DFT results

GFN1-xTB (tight binding) predicts that boron nitride in P-6m2 (uniaxial strain ∥ [11-20]: -1%) has a V/N of 9 A^3/atom. As measured, unstrained BN (F-43m) has a volume of 5.91 Å³/atom (diffraction).
DFT-PBEsol predicts that Hf4VCN4 in R3m has a V/N of 11 A^3/atom.
GFN1-xTB (tight binding) predicts that InGa2Al2P5 in R3m ((11-20) in-plane biaxial strain of +3%) has a V/N of 24 A^3/atom.
DFT-PBEsol predicts that CaCu5-type lanthanum pentanickel in P6/mmm ((0001) in-plane biaxial strain of +1.6%) has a V/N of 14 A^3/atom. Experiment gives unstrained LaNi5 (P6/mmm) a volume of 14.42 Å³/atom (diffraction).
MACE-MPA-0+D3(BJ) (machine-learned potential) predicts that Sr2ZrSnO6 in I4/m has a V/N of 14 A^3/atom.
DFT-PBE gives PrCoGa3 in C2/m a V/N of 19 A^3/atom.
PET-OMat-S (machine-learned potential) predicts that IrCoNi2Si4 in Pm (+2.4% biaxial strain in the (001) plane) has a V/N of 13 A^3/atom.
DFT-PBEsol predicts that Ni2InGe in Fm-3m has a V/N of 14 A^3/atom.
SevenNet-0 (machine-learned potential) gives RuCoNiSi6 in I4mm (P = 1.5 GPa) a V/N of 14 A^3/atom.
DFT-PBEsol predicts that AgAl in P-6m2 has a V/N of 16 A^3/atom. When AgAl (R-3m) is measured, the volume is 17.18 Å³/atom (diffraction).
r2SCAN+D3(BJ) predicts that ReSTe in R3m ((0001) in-plane biaxial strain of +1%) has a V/N of 21 A^3/atom. When unstrained ReSTe (F-43m) is measured, the volume is 21.11 Å³/atom (296 K, diffraction).
DFT-PBEsol gives sodium sulphide in Fm-3m (P = 4 GPa) a V/N of 21 A^3/atom. In experiments on Na2S (Fm-3m) at ambient pressure, the volume is 23.39 Å³/atom (diffraction).
DFT-r2SCAN gives HfGe2TiO8 in C2/m (-1% biaxial strain in the (010) plane) a V/N of 10 A^3/atom.
DFT-PBE predicts that niobium monocarbide in F-43m (P = 10 GPa) has a V/N of 13 A^3/atom. Experimentally, NbC (Fm-3m) at ambient pressure has a volume of 11.16 Å³/atom (diffraction).
DFT-PBEsol gives HfTiSiGe in Pm a V/N of 16 A^3/atom.
vdW-DF-cx gives Zr2CN in P4/mmm a V/N of 12 A^3/atom.
PET-OMAD-S (machine-learned potential) predicts that silver in Fm-3m has a V/N of 17 A^3/atom. In the lab, it shows a volume of 17.05 Å³/atom (293 K, diffraction).
DFT-PBEsol gives 4H-zinc selenide in P63mc a V/N of 22 A^3/atom. Measurements on ZnSe (F-43m) find a volume of 22.76 Å³/atom (diffraction).
PBE+U gives Gd3Mn6Co5B4 in P6/mmm a V/N of 13 A^3/atom.
PBE+D3 gives ordered CdSe0.5Te0.5 in P3m1 a V/N of 32 A^3/atom.
DFT-PBEsol gives CrTaC2 in R-3m (ferromagnetically ordered) a V/N of 10 A^3/atom.
DFT-PBE gives ordered Sn1.5Ge0.5C in C2221 a V/N of 20 A^3/atom.
DFT (LDA) gives hexagonal sodium bismuthide in P63/mmc a V/N of 29 A^3/atom.
PBE+D3(BJ) predicts that AlB7N8 in Cmm2 has a V/N of 9 A^3/atom.